DFT results

With r²SCAN with independent particles and PBE0's gap, at long wavelengths, we obtain for Lu2CaO4 in Cmcm (gap: own, wavelength: 589, thickness: 500) an independent-particle refractive index in the long-wavelength limit of 1.89 and a long-wavelength birefringence in the independent-particle approximation of 0.063.

Calculations on Cu2SiS3 in P21/c with PBEsol, quasi-harmonic to first order yield a PBEsol coefficient of linear thermal expansion (CLTE) at room temperature, averaged over the three axes of 9.9 ppm/K, a PBEsol mean coefficient of linear thermal expansion (CLTE) between 300 and 1000 K of 10.9 ppm/K, a thermodynamic Gruneisen parameter γth from PBEsol at room temperature of 0.93, a (∂P/∂T)_V at room temperature from PBEsol of 1.88 MPa/K, a (1/a)(da/dT) at room temperature from PBEsol of 11.1 ppm/K and an axial thermal expansivity in the b direction at room temperature from DFT-PBEsol of 2.8 ppm/K.

Calculations on TiRb2Cl4F2 in C2/m with r²SCANh yield a computed smallest direct band-gap energy Eg,dir of 3.36 eV, a computed Eg^SOC of 3.31 eV, a ρ of 2.84 g/cm3 and an energy above the lowest-energy combination of other phases of 10 meV per atom.

Calculations on antiperovskite TlTi3N with r2SCAN meta-GGA yield a maximum local magnetic moment of 0.48 Bohr magnetons, a saturation magnetization of 0.00 T, an absolute spin polarisation at the Fermi level of 0.00 % and an energy gain of the FM state over the most stable alternative spin configuration of -14 meV per magnetic atom.

Calculations on the Al4Ga4Mn4Zr(111) surface in I4/mmm with r2SCAN meta-GGA yield a surface energy of 1.5 J/m^2.

Calculations on Cu4ScSi2 in P42/mnm with r2SCAN meta-GGA yield a magnetization M of 0.0 μB per atom.

Calculations on Sc3SiC in P4/mbm with r2SCAN meta-GGA yield a bulk modulus B0 of 114 GPa.

Calculations on Ga3Ba3N5 in C2/c with r2SCAN meta-GGA yield a volume of 17 Å^3/atom. Experimentally, it has a volume of 17.38 Å³/atom (293 K, diffraction).

Calculations on Co2BaN2 in I4/mcm with r²SCAN+rVV10 yield a bulk modulus B0 of 94 GPa.

With r²SCAN, harmonic, we obtain for brannerite-type zinc metavanadate a lowest zone-center optical phonon frequency from r2SCAN (imaginary modes shown as negative) of 74 cm-1, a maximum Γ-point phonon frequency ω_max (r²SCAN, no non-analytic term correction) of 950 cm-1, a lowest cell-doubling phonon frequency (r2SCAN, negative if imaginary) of 34 cm-1, a r2SCAN imaginary soft-mode frequency (most negative value, 0 if none) of 0 cm-1, a maximum phonon frequency (r2SCAN) of 987 cm-1 and a ⟨ωph⟩ (r2SCAN) of 398 cm-1. In experiments on it, the highest zone-centre phonon is 914 cm⁻¹ (powder, Raman).

Calculations on Zn4SrGe2 in Cmmm with r2SCAN meta-GGA yield a magnetization M of 0.0 μB per atom.

Calculations on chalcopyrite-ordered Ga2SbAs with r²SCAN+rVV10, harmonic yield a r2SCAN+vdW rms vibrational amplitude of Sb per Cartesian direction at 298 K of 0.0924 Å.

With r²SCAN+rVV10, we obtain for InNi4Sb in Cmcm a magnetization M of 0.0 μB per atom.

With r2SCAN meta-GGA, we obtain for KAlSb4 in Pnma a shear modulus of 17 GPa and a modulus of elasticity in tension of 41 GPa.

Calculations on the Nd3N2(10-12) surface in P-3m1 with r2SCAN meta-GGA yield a workfunction of 2.6 eV.

With r²SCAN+U, we obtain for V2CaO4 in P21/c a magnetization M of 0.0 μB per atom.

Calculations on Ga4ZnCa in Cmcm with r2SCAN meta-GGA yield a transport spin polarization (negative if minority spins dominate) of 0.00 %, a ħω_p (minimum over directions) of 4.71 eV, a plasma frequency maximized over polarization directions of 5.96 eV, a resistivity–mean free path product of 15.8 10⁻¹⁶ Ω m², a resistivity–mean free path product along the most favorable axis of 13.2 10⁻¹⁶ Ω m² and a ρλ figure of merit along the least favorable axis of 18.9 10⁻¹⁶ Ω m².

Calculations on Ga2GeTe in I-42d with a fit to the RPA's screening (on r²SCAN's bands) yield a screening parameter of 1.16 Å⁻¹.

Calculations on CrB-type strontium monosilicide with r2SCAN meta-GGA yield a λep⟨(ħω)²⟩ in r²SCAN, including any correction for spin–orbit coupling of 103 meV² and a logarithmic moment ω_log of the Eliashberg spectral function at the r2SCAN level, after any spin-orbit correction of 19.5 meV.

Calculations on CuV(PO4)2 in P21/m with r²SCAN+U yield an E_f of -2.2 eV/atom.

Calculations on Ti5CaO11 in Pnma with HSE06 hybrid DFT yield a magnetization M of 0.0 μB per atom.

With r2SCAN meta-GGA, we obtain for Ir5Fe in Cmmm a magnetization M of 0.0 μB per atom.

With PBEsol, with HSE06's band energies, we obtain for Al3CuP2Te2 in P-4m2 a thermopower magnitude at a hole density of 10¹⁸ cm⁻³ from the same model of 370 μV/K and a hole DOS effective mass from the HSE06 band structure of 0.54 mₑ.

With r²SCAN+rVV10, we obtain for stannite-type copper magnesium tin sulfide a shear modulus of 26 GPa and a modulus of elasticity in tension of 69 GPa.

Calculations on silicon monoselenide in Pmna with r²SCAN+rVV10 yield a ρ of 3.35 g/cm3, an energy above the lowest-energy combination of other phases of 66 meV per atom and an atomisation energy per atom of 4.07 eV/atom.

With r2SCAN meta-GGA, we obtain for the B2 RuZr(110) surface in Pm-3m a workfunction of 4.2 eV.

With r2SCAN meta-GGA, we obtain for the AlYN2(100) surface in Pmc21 a surface energy of 1.4 J/m^2.

With r2SCAN meta-GGA, we obtain for the Ga5CoTi(112) surface in P4/mmm (spin polarization neglected) a workfunction of 4.6 eV.

With r²SCAN+U, we obtain for V3Ti3Mn2Li4O16 in P1 a magnetization M of 0.0 μB per atom.

Calculations on Al2Ca3Si3O12 in Ia-3d with r²SCANh yield a computed smallest direct band-gap energy Eg,dir of 6.85 eV, a ρ of 3.62 g/cm3 and an energy above the lowest-energy combination of other phases of -27 meV per atom. Measurements on Al2Ca3Si3O12 (Ia-3d) find a density of 3.6 g/cm³ (grossular garnet, from unit cell).

Calculations on V2CrTe4 in Cm with r2SCAN meta-GGA yield a hyperbolic window width ΔE of 0.00 eV, a C* (CIE L*C*h) of 3, a CIELAB L* of 65, a CIE a* of -1, a CIE 1976 colour parameter b* of -3 and a plasma energy (minimum over polarisation directions) of 1.06 eV.

With r2SCAN meta-GGA, we obtain for V3Ti in P4/nmm a transport spin polarization (negative if minority spins dominate) of 0.00 %, a ħω_p (minimum over directions) of 2.34 eV, a plasma frequency maximized over polarization directions of 3.98 eV, a resistivity–mean free path product of 10.5 10⁻¹⁶ Ω m², a resistivity–mean free path product along the most favorable axis of 8.1 10⁻¹⁶ Ω m² and a ρλ figure of merit along the least favorable axis of 25.2 10⁻¹⁶ Ω m².